Calculated properties

tetragonal FeIr<sub>3</sub> [P4/mmm] (under biaxial strain of +2.4% in the (110) plane) was studied in TM, where its magnetization M equals 0.00 Bohr magnetons per atom.
rhombohedral BeHg<sub>4</sub>SSe<sub>4</sub> [R3m] was studied in PET-OMat-S (machine-learned potential), where its VRH shear modulus G equals 14.88 GPa, its isotropic Young's modulus in the Voigt–Reuss–Hill (VRH) scheme equals 40.32 GPa, its single-crystal elastic constant C11 equals 62.63 GPa, its single-crystal elastic constant C12 equals 35.54 GPa, its single-crystal elastic constant C13 equals 33.89 GPa and its single-crystal elastic constant C33 equals 90.42 GPa.
Mg2ZnCd2S5 [Imm2] was studied in HSE06 (remark: doubtful: it includes the strain energy of another functional's geometry), where its mixing energy relative to Mg<sub>2</sub>Zn<sub>3</sub>S<sub>5</sub> and Mg<sub>2</sub>Cd<sub>3</sub>S<sub>5</sub> in the Imm2 structure equals 1.945 meV atom⁻¹.
Within PET-OMat-S (machine-learned potential), Sr2Rh2GeSi [P4mm] is found to have a bulk modulus B of 54 GPa.
Within DD-r²SCANH, CaTlSbBr2Cl4 [C2] is found to have a computed direct band gap of 4.939 eV.
Be2CdZnSe4 [P3m1] was studied in AM05 (remark: doubtful), where its average electronic part of the relative permittivity equals 6.707 and its long-wavelength index of refraction (isotropic average) equals 2.590.
Within HSE06, Mg2RuPtCu4 [I4/mmm, No. 139] is found to have a volume per atom of 13.8 Å3/atom.
orthorhombic Hf<sub>2</sub>AlSi<sub>2</sub> [Immm] (under biaxial strain of +1.6% in the (010) plane) was studied in r2SCAN, where its unit-cell edge length a equals 3.907 angstrom, its b equals 5.473 angstrom, its unit-cell edge length c equals 7.879 angstrom, its mass per unit volume equals 8.677 g/cm^3, its mean nearest-neighbor separation equals 2.560 angstrom and its minimum distance from Hf to its nearest neighbors equals 2.785 angstrom.
Within PET-OMAD-S+D3(BJ) (machine-learned potential), RbLi2BN2 [I4/mmm, No. 139] is found to have a VRH shear modulus G of 26.86 GPa, an isotropic Young's modulus in the Voigt–Reuss–Hill (VRH) scheme of 70.71 GPa, a single-crystal elastic constant C11 of 89.26 GPa, a single-crystal elastic constant C12 of 72.90 GPa, a single-crystal elastic constant C13 of 37.18 GPa and a single-crystal elastic constant C33 of 106.0 GPa.
TaMo5 [Cmmm] (at 5 GPa) was studied in PBEsol (remark: without LO-TO splitting), where its highest-frequency Γ mode without LO–TO splitting equals 277 cm-1.
Within OFR2, tetragonal BaAlCuAs<sub>2</sub> [I-4m2] is found to have a volume per atom of 21.5 Å3/atom.
rhombohedral In<sub>4</sub>BPSb<sub>4</sub> [R3m] was studied in PBEsol (remark: without LO-TO splitting), where its highest-frequency Γ mode without LO–TO splitting equals 512 cm-1.
Within HSE12, BaZn4La [F-43m] is found to have a volume per atom of 23.6 Å3/atom.
Within rSCAN, tetragonal MoCu<sub>2</sub> [I4/mmm] (in the NbCu<sub>2</sub> lattice) is found to have a near-Fermi-level density of states (DOS, window half-width ≈ 0.2 eV) of 0.650 states/eV per atom and a ⟨v<sub>F</sub>⟩ of 5.027 10⁵ m/s.
Within HSE06, zincblende GaSb [F-43m] (under biaxial strain of -1% in the (001) plane) is found to have a volume per atom of 28.5 Å3/atom.
MgHg2Be2S5 [Imm2] was studied in PBEsol (remark: without LO-TO splitting), where its highest-frequency Γ mode without LO–TO splitting equals 557 cm-1.
Within MS-PBEl, tetragonal Cr<sub>4</sub>Ru [I4/m] (under biaxial strain of -2% in the (001) plane) is found to have a computed band-gap energy of 0.00 eV.
Within PET-MAD-S 1.6+D3(BJ) (machine-learned potential), BeZnGe2As4 [I-4] (+6.75% shear strain between [100] and [001]) (remark: without LO-TO splitting) is found to have a highest-frequency Γ mode without LO–TO splitting of 535 cm-1.
Within PET-OMAD-S (machine-learned potential), orthorhombic ZrTiS<sub>4</sub> [Imma] is found to have a mixing energy relative to TiS<sub>2</sub> and ZrS<sub>2</sub> in the Fd-3m structure of 14.05 meV atom⁻¹.
WMoSi2C4 [P3m1] was studied in OFR2, where its volume per atom equals 11.5 Å3/atom.
Ti3Pd5 [P4/mmm] (-0.8% biaxial strain in the (110) plane) was studied in r2SCAN, where its computed band-gap energy equals 0.00 eV.
hexagonal ScCuSi [P-62m] (in the ScRuSi lattice) was studied in SCAN, where its near-Fermi-level density of states (DOS, window half-width ≈ 0.2 eV) equals 0.589 states/eV per atom.
When SnS (Pnma) at ambient pressure is measured, the volume is 24.31 Å³/atom (diffraction). alpha-SnS [Pnma] (at a pressure of 1 GPa) was studied in r²SCAN+rVV10, where its volume per atom equals 23.9 Å3/atom.
monoclinic Ba<sub>2</sub>Cu<sub>2</sub>Cd<sub>2</sub>S<sub>5</sub> [C2/m] was studied in PBEsol, where its volume per atom equals 22.1 Å3/atom.